PET-OMat-S+D3(BJ) (machine-learned potential) run on InGa3Te4 (#156) finished: second-order elastic constant C44 = 11.52 GPa, Poisson's ratio (Hill) = 0.253
DFT-LDA run on Mg4TeSe3 (#160), -1% biaxial strain in the (0001) plane finished: conduction-band effective mass = 0.17 m_e
DFT (PBE) run on Sr3MnP3 (Cmce) finished: atomic volume = 26.3 Å³ per atom
CHGNet 0.3.0 (machine-learned potential) run on WMoTe4, sheet, -2.4% biaxial strain in its plane finished: E_strained − E_unstrained = 10.43 meV per atom, mean in-plane stress (σxx + σyy)/2 (negative in compression) = -1.685 N/m
PET-MAD-S 1.6+D3(BJ) (machine-learned potential) run on YInGa4N6 (#8), +1.2% biaxial strain in the (010) plane finished: E_strained − E_unstrained = 3.278 meV per atom, average in-plane stress (tensile positive) = 3.408 GPa
MACE-MPA-0 (machine-learned potential) run on Ni3Pd (#187) finished: enthalpy of formation = 0.09 eV atom⁻¹
DFT-LDA run on HfSSe (P3m1), -1.5% uniaxial strain along [0001] finished: calculated lowest direct band-gap energy E_dir = 1.369 eV
HSE06@PBE run on CuAu-ordered AlGaN2 (#115) finished: calculated bandgap energy = 4.41 eV
DFT (PBEsol) run on hexagonal close-packed Ti finished: atomic volume = 16.7 Å³ per atom; vs observed: volume 17.64 Å³/atom (diffraction)
DFT (PBEsol) run on InGaAl2O6 (#8), -1% biaxial strain in the (010) plane finished: calculated bandgap energy = 2.90 eV
HSE06 hybrid DFT run on PbO, sheet, on the lattice of SnO finished: calculated bandgap energy = 3.82 eV
DFT (PBEsol) run on Ag2TaNbO6 (#146) finished: conduction-band effective mass = 0.61 m_e